Calculated properties

Formula, Space group, Case, measured, Method, Remark, Result
WAlO₄, P2₁/c, -, -, DFT-r2SCAN, -, E_form -2.59 eV atom⁻¹
CaMgSb, I4/mmm, -, -, PET-OMat-S (machine-learned potential), -, K0 42 GPa
cubic rubidium hexaiodotellurate(IV), -, at the lattice parameters of Cs₂TeI₆, unstrained Rb2TeI6 (P4/mnc): optical gap = 1.43 eV (optical), EV93, -, calculated electronic band gap 1.62 eV
Ag₃TaSSe₃, R3m, "(0001) biaxial strain, ε = -2.25%", -, rev-vdW-DF2, -, "strain energy 2.201 meV/atom; average in-plane normal stress (+ tensile, − compressive) -0.527 GPa"
KAlSe₂, C2, -, -, WC, -, calculated electronic band gap 2.81 eV
Ti₂N₂S, P3̄m1, -, -, DFT-PBEsol, -, elastic stiffness coefficient c33 290.8 GPa; elastic stiffness coefficient c44 105.8 GPa; Poisson's ratio (Voigt–Reuss–Hill average) 0.297; longitudinal sound velocity vl (polycrystalline) 8.235 km/s; polycrystalline transverse sound velocity 4.428 km/s; θD from elastic constants 645.6 K
Cu₂Al₅, C2/m, -, -, DFT-PBEsol, -, electron-phonon coupling constant λ 0.407; electronic mean free path ℓ at 300 K 13.24 nm
Ga2NP, P3m1, -, -, DFT-PBEsol, -, volume 15.5 Å3/atom
In₃AlN₂SbP, Cm, -, -, SCAN, doubtful: it includes the strain energy of another functional's geometry, E_form -0.08 eV atom⁻¹
MgLu₂HfO₆, R3, -, -, MACE-MPA-0 (machine-learned potential), -, E_form -3.58 eV atom⁻¹
PbSnSeTe, Amm2, -, -, r2SCAN+rVV10, -, volume 30.1 Å3/atom
TiIrNiZn, I4̄m2, -, -, SevenNet-l3i5 (machine-learned potential), -, E_form -0.58 eV atom⁻¹
Sn₂GeSi, Fmm2, "(100) biaxial strain, ε = -0.5%", -, DFT-r2SCAN, -, lattice parameter a 4.257 Å; b 10.97 Å; lattice parameter c 10.01 Å; density 4.803 g/cm3; mean nearest-neighbor separation 2.543 Å; minimum first-shell distance around Si 2.472 Å
Rb₂Sc₂F₄Br₃Cl, I4mm, "(001) plane strained biaxially by -4.5%, remaining dimensions unchanged", -, DD-RSH-CAM, -, calculated electronic band gap 7.77 eV
BaV₂PdO₈, P3̄, "(112̄0) biaxial strain, ε = -1%", -, DFT-r2SCAN, -, "lowest zone-center optical phonon frequency (negative if imaginary) 81.78 cm^-1; ⟨ε∞⟩ 5.275; n_avg (long-wavelength limit, mean over directions) 2.297"
Sr₂TaNbF₁₄, Pm, -, -, r2SCAN+D3(BJ)-ATM, -, static dielectric constant 8.4